We ran r2SCAN+D4 on spinel cadmium selenochromite (Fd$\bar{3}$m, No. 227) and found that its orientation-averaged shear modulus G is 27.7 GPa, its isotropic Young's modulus is 74.1 GPa, its isotropic transverse contraction ratio is 0.337, its C$_{11}$ is 99.2 GPa, its C$_{12}$ is 64.1 GPa and its C$_{13}$ is 64.1 GPa. Experiment gives Gd3Ga5O12 (Ia-3d) a shear modulus of 88.25 GPa (garnet, single crystal, 298 K, Hill average of single-crystal constants, adiabatic, ultrasonic pulse), a Young's modulus of 222 GPa (garnet), a Poisson's ratio of 0.28 (garnet, single crystal, average from measured elastic constants, Brillouin scattering), a C11 of 287 GPa (garnet) and a C12 of 116 GPa (garnet). When GGG (Ia$\bar{3}$d, No. 230) is calculated with revPBE, the orientation-averaged shear modulus G is 73.6 GPa, the isotropic Young's modulus is 188 GPa, the isotropic transverse contraction ratio is 0.277, the C$_{11}$ is 231 GPa, the C$_{12}$ is 95.7 GPa and the C$_{13}$ is 95.7 GPa. Experimentally, CuBr (F-43m) has a C11 of 43.5 GPa and a C12 of 34.9 GPa. We ran optB88-vdW on γ-copper monobromide (F$\bar{4}$3m, No. 216) and found that its orientation-averaged shear modulus G is 10.1 GPa, its isotropic Young's modulus is 28.2 GPa, its isotropic transverse contraction ratio is 0.398, its C$_{11}$ is 53.5 GPa, its C$_{12}$ is 42.8 GPa and its C$_{13}$ is 42.8 GPa. When tungsten tetraboride (P6$_3$/mmc, No. 194) is calculated with revTPSS, the orientation-averaged shear modulus G is 221 GPa, the isotropic Young's modulus is 536 GPa, the isotropic transverse contraction ratio is 0.213, the C$_{11}$ is 580 GPa, the C$_{12}$ is 135 GPa and the C$_{13}$ is 108 GPa. Experimentally, Ti2AlC (P63/mmc) has a shear modulus of 118.8 GPa (300 K, resonant ultrasound spectroscopy), a Young's modulus of 277 GPa (MAX phase) and a Poisson's ratio of 0.19. We ran OFR2 on Ti2AlC MAX phase (P63/mmc) and found that its orientation-averaged shear modulus G is 122 GPa, its isotropic Young's modulus is 286 GPa, its isotropic transverse contraction ratio is 0.176, its C$_{11}$ is 320 GPa, its C$_{12}$ is 65.6 GPa and its C$_{13}$ is 65.4 GPa. Experimentally, Ca3Fe2Si3O12 (Ia-3d) has a shear modulus of 90 GPa (andradite garnet), a C11 of 289 GPa (andradite, garnet, single crystal, 298 K, 96 mol% andradite) and a C12 of 92 GPa (andradite, garnet, single crystal, 298 K, 96 mol% andradite). When andradite (Ca$_3$Fe$_2$Si$_3$O$_{12}$) is calculated with BEEF-vdW, the orientation-averaged shear modulus G is 74.6 GPa, the isotropic Young's modulus is 188 GPa, the isotropic transverse contraction ratio is 0.261, the C$_{11}$ is 237 GPa, the C$_{12}$ is 77.8 GPa and the C$_{13}$ is 77.8 GPa. When Bi12GeO20 (I23) is measured, the shear modulus is 32 GPa, the Young's modulus is 82 GPa, the Poisson's ratio is 0.216 (cubic, single crystal, 295 K, Hill average of single-crystal constants, adiabatic, resonance), the C11 is 128 GPa (single crystal, constant electric field) and the C12 is 29.42 GPa (single crystal). We ran DFT (r2SCAN) on Bi12GeO20 (I23) and found that its orientation-averaged shear modulus G is 33.1 GPa, its isotropic Young's modulus is 84.3 GPa, its isotropic transverse contraction ratio is 0.274, its C$_{11}$ is 128 GPa, its C$_{12}$ is 29.4 GPa and its C$_{13}$ is 29.4 GPa. Experimentally, HoVO4 (I41/amd) has a C11 of 246.4 GPa. When holmium vanadate (I4$_1$/amd, No. 141) is calculated with DFT (r2SCAN), the orientation-averaged shear modulus G is 55.0 GPa, the isotropic Young's modulus is 147 GPa, the isotropic transverse contraction ratio is 0.333, the C$_{11}$ is 264 GPa, the C$_{12}$ is 54.0 GPa and the C$_{13}$ is 93.7 GPa. We ran optB86b-vdW on BaFeSi4O10 (P4/ncc) and found that its orientation-averaged shear modulus G is 24.9 GPa, its isotropic Young's modulus is 68.0 GPa, its isotropic transverse contraction ratio is 0.366, its C$_{11}$ is 138 GPa, its C$_{12}$ is 94.4 GPa and its C$_{13}$ is 60.0 GPa. Experiment gives ZrNiSn (F-43m) a shear modulus of 75.1 GPa (half-Heusler, isotropic polycrystal, printed as c44, RUS) and a Young's modulus of 187.7 GPa (half-Heusler, polycrystal, hot-pressed, RUS). When half-Heusler zirconium nickel stannide (F$\bar{4}$3m, No. 216) is calculated with DFT (r2SCAN), the orientation-averaged shear modulus G is 80.7 GPa, the isotropic Young's modulus is 201 GPa, the C$_{11}$ is 256 GPa, the C$_{12}$ is 68.9 GPa, the C$_{13}$ is 68.9 GPa and the C$_{33}$ is 256 GPa. Experiment gives TiSe2 (P-3m1) a C11 of 120 GPa (trigonal, single crystal, inelastic neutron scattering) and a C12 of 42 GPa (trigonal, single crystal, inelastic neutron scattering). We ran PBE0 on 1T-TiSe2 (P-3m1) and found that its orientation-averaged shear modulus G is 14.0 GPa, its isotropic Young's modulus is 33.3 GPa, its isotropic transverse contraction ratio is 0.188, its C$_{11}$ is 115 GPa, its C$_{12}$ is 23.2 GPa and its C$_{13}$ is 0.9 GPa. When ZnWO4 (P2/c) is calculated with r2SCAN+D3, the orientation-averaged shear modulus G is 59.0 GPa, the isotropic Young's modulus is 158 GPa, the isotropic transverse contraction ratio is 0.342, the C$_{11}$ is 249 GPa, the C$_{12}$ is 118 GPa and the C$_{13}$ is 128 GPa. We ran AM05 on orthorhombic LaGaO3 (Pnma) and found that its orientation-averaged shear modulus G is 81.1 GPa, its isotropic Young's modulus is 210 GPa, its isotropic transverse contraction ratio is 0.293, its C$_{11}$ is 249 GPa, its C$_{12}$ is 106 GPa and its C$_{13}$ is 113 GPa. As measured, Bi2Se3 (R-3m) has a Young's modulus of 70 GPa (360 nm film on c-plane sapphire, nanoindentation). We ran revTPSS on rhombohedral bismuth triselenide (R$\bar{3}$m, No. 166) and found that its orientation-averaged shear modulus G is 14.3 GPa, its isotropic Young's modulus is 34.5 GPa, its isotropic transverse contraction ratio is 0.204, its C$_{11}$ is 69.5 GPa, its C$_{12}$ is 19.1 GPa and its C$_{13}$ is 8.7 GPa. Measurements on FeNi3 (Pm-3m) find a C11 of 246 GPa (298 K) and a C12 of 148 GPa (298 K). We ran revPBE+D3 on L12 FeNi$_3$ and found that its orientation-averaged shear modulus G is 112 GPa, its isotropic Young's modulus is 287 GPa, its isotropic transverse contraction ratio is 0.279, its C$_{11}$ is 308 GPa, its C$_{12}$ is 171 GPa and its C$_{13}$ is 171 GPa. We ran hybrid DFT (HSE06) on Cs$_2$W$_3$O$_9$(TeO$_3$) (P6$_3$, No. 173) and found that its orientation-averaged shear modulus G is 25.5 GPa, its isotropic Young's modulus is 65.6 GPa, its isotropic transverse contraction ratio is 0.285, its C$_{11}$ is 150 GPa, its C$_{12}$ is 64.7 GPa and its C$_{13}$ is 24.9 GPa.